Computed values

Within PET-MAD-S 1.6 (machine-learned potential), Ga4B3P7 (No. 44) is found to have a V/N of 16.1 Å^3/atom. Within PET-OMat-S (machine-learned potential), Mn5Co6Ge (Immm) (+1% uniaxial strain along [001]) is found to have a V/N of 11.6 Å^3/atom. Within HSE06, Ni2Pt5Co2Fe (No. 10) is found to have a V/N of 14.0 Å^3/atom. Pt2Fr2Br3Cl3 (No. 166) was studied in r2SCAN, where its V/N equals 27.7 Å^3/atom. Within PET-OMat-S (machine-learned potential), BaF2 (No. 129) is found to have a V/N of 19.1 Å^3/atom. Experiment gives BaF2 (Fm-3m) a volume of 19.86 Å³/atom (diffraction). Within PBEsol, ZnNiPt2 (No. 139) (nonmagnetic calculation) is found to have a V/N of 13.4 Å^3/atom. Ag2PbGeO4 (No. 23) was studied in r2SCAN, where its V/N equals 14.8 Å^3/atom. NiFe2W (No. 123) was studied in MACE-MPA-0 (machine-learned potential), where its V/N equals 11.8 Å^3/atom. Within HSE06, Cu3CS4 (No. 121) (uniaxially strained by +0.5% along [001]) is found to have a V/N of 15.6 Å^3/atom. AlNb2TiC3 (No. 160) was studied in PBEsol, where its V/N equals 11.7 Å^3/atom. wurtzite CdS was studied in optB86b-vdW, where its V/N equals 25.5 Å^3/atom. When it is measured, the volume is 25.12 Å³/atom (diffraction). Ni3Pd3Fe2 (No. 6) (+0.75% equibiaxial strain in (001)) was studied in PBEsol, where its V/N equals 12.4 Å^3/atom. CrO (No. 131) was studied in PBEsol (remark: not the ground state), where its V/N equals 11.2 Å^3/atom. Within vdW-DF-C09, Mn6CrTi5 (No. 71) (at 5 GPa) is found to have a V/N of 12.1 Å^3/atom. Ga5FeOs4 (No. 123) (-0.8% equibiaxial strain in (110)) was studied in PET-OMat-S (machine-learned potential), where its V/N equals 13.8 Å^3/atom. Within PBEsol, Mo4Ti3 (No. 139) is found to have a V/N of 15.3 Å^3/atom.